Simulation summary

We ran PBE on monoclinic NaLaAg$_2$Zn$_2$ in Cm (uniaxially strained by +1.6% along [010], zero transverse strain) and found that its density of states within about 0.2 eV of the Fermi level is 0.606 states/eV per atom, its energy relative to the unstrained cell is 1.506 meV/atom and its uniaxial stress, positive in tension is 1.443 GPa.
We ran PBE on cubic CuCr$_4$VS$_8$ in F-43m ((001)-plane biaxial strain: +3%, cell clamped out of plane) (remark: not the ground state) and found that its largest spin moment on one atom is 2.898 μB, its energy relative to the unstrained cell is 17.77 meV/atom and its mean in-plane stress, positive in tension is 5.233 GPa.
When orthorhombic ZrO$_2$ in Ccce (at the lattice parameters of TiO$_2$) is calculated with PBEsol (remark: doubtful), the hole mass (harmonic mean over directions) is 1.012 m_e.
We ran LDA on cubic CsKPdF$_6$ in F-43m and found that its electron effective mass is 2.10 electron masses.
We ran rVV10 on trigonal ScGe$_2$SbTe$_5$ in P3m1 (ε$_{biax}$ = -0.8% in the (0001) plane) and found that its lattice constant a is 4.250 Å, its lattice constant c is 17.39 Å, its density is 5.799 g/cm³, its mean distance to the nearest neighbour is 2.954 Å, its shortest distance from Te to its first shell of neighbours is 2.916 Å and its longest distance from Te to its first shell of neighbours is 3.170 Å.
When orthorhombic LiCuCl$_2$ in Pmn2$_1$ is calculated with PET-OMAD-S (machine-learned potential), the volume is 19.2 Å³ per atom.
We ran PBE+D3(BJ)+SOC on monoclinic Li$_3$AgC$_2$O$_6$ in C2/m (pressure: 12 GPa) and found that its calculated band gap is 2.45 eV.
We ran PBE+D3(BJ) on trigonal Ag$_7$In$_3$ in P3m1 ((0001)-plane biaxial strain: -2.25%, cell clamped out of plane) and found that its mean distance to the nearest neighbour is 2.882 Å, its shortest distance from In to its first shell of neighbours is 2.924 Å and its longest distance from In to its first shell of neighbours is 3.036 Å.
We ran PBE on orthorhombic Si$_2$CGe in Pmn2$_1$ (ε$_{biax}$ = -0.75% in the (001) plane) and found that its density of states within about 0.2 eV of the Fermi level is 0.172 states/eV per atom.
When monoclinic In$_2$AlAsSb$_2$ in C2/m is calculated with PBE, the density of states within about 0.4 eV of the Fermi level is 0.349 states/eV per atom.
In the lab, Mg3P2 (Pn-3m) shows a volume of 20.75 Å³/atom (diffraction). We ran PBEsol on cubic Mg$_3$P$_2$ in Pn-3m and found that its volume is 21.4 Å³ per atom.
In the lab, unstrained InBi (P4/nmm) shows a volume of 29.88 Å³/atom (diffraction). When tetragonal InBi in P4/nmm (under uniaxial strain of -2.4% in the [001] direction) is calculated with PBE, the volume is 31.0 Å³ per atom.